First-principles data

1. A-type lanthanum oxide: DFT-r2SCAN mean electron mass 1.34 electron masses
2. Au2Al in Pnma: DFT-PBEsol density of states within about 0.4 eV of the Fermi level 0.208 states/eV per atom
3. SnAg2AsP in P2/c, (2+2) SL: SevenNet-0 (machine-learned potential) energy of formation 0.07 eV per atom
4. Ti2PSe2, sheet: DFT (LDA) (remark: doubtful: it includes the strain energy of another functional's geometry) energy of formation -1.16 eV per atom
5. CuLiSr2P2 in Pmm2, (2+2) SL: HSE12 bulk modulus 56 GPa
6. copper indium telluride (CuInTe2) in Pmn21: r2SCAN+rVV10 calculated band gap 0.00 eV [observed: CuInTe2 (I-42d): band gap = 0.98 eV]
7. CdZnCr2Hf4 in Pmmm, (1+1) SL: DFT-r2SCAN volume 18.0 Å³ per atom
8. BiInAsP in R3m, 1 + 1 superlattice: DFT (LDA) density of states within about 0.4 eV of the Fermi level 0.431 states/eV per atom